With LDA, we obtain for a (11-20)-oriented surface of rhombohedral Al₂CuNi (R3m, no. 160) (thickness t = 6.8 Å) a density of states N(E) averaged over approximately E_F ± 0.2 eV of 0.680 states/eV per atom.
With MGGAC, we obtain for tetragonal Al₄InPSb₄ (I-4, no. 82) a harmonic mean of the directional hole effective masses of 0.319 m_e.
With PBEsol, we obtain for a hafnium-on-zirconium substitution in tetragonal Mg₂Pt₃Zr (P4/mmm, no. 123) (1 out of 4) a density of states N(E) averaged over approximately E_F ± 0.4 eV of 0.502 states/eV per atom.
Calculations on neutral tin on the sulfur site (site 3 of 3) in trigonal S₃Se₅Sn₂Zr₂ (P3m1, no. 156) (calculated in a cell of 36 atoms) with AK13 (remark: doubtful: the moment doesn't fit the electron count, so bands are partly filled on this k-mesh) yield a total spin magnetic moment of the cell of 3.806 μB and a largest local spin magnetic moment μ_spin of 0.769 μB.
Calculations on monoclinic CsI₂KO₆ (Pm, no. 6) with SOGGA yield an average volume per atom of 18.1 Å3/atom.
Calculations on BaBi2O6 (Fddd) with r2SCAN+rVV10 yield a calculated lowest direct bandgap of 1.643 eV. When BaBi2O6 (P-31m) is measured, the band gap is 2.6 eV (powder, 295 K, diffuse reflectance).
Calculations on a (100)-oriented surface of tetragonal BaGeIrSn (P4/nmm, no. 129) (thickness t = 4.2 Å) with PBEsol yield an E_vac − E_F of 3.93 eV.
With PBEsol+DMFT, we obtain for a neutral Ba vacancy (site 1 of 2) in Ba3Fe2SnO9 (P4/mmm) (30-atom cell) a largest persistent d-electron local moment in the paramagnet of 3.457 μB and a max. instantaneous d moment of 3.659 μB.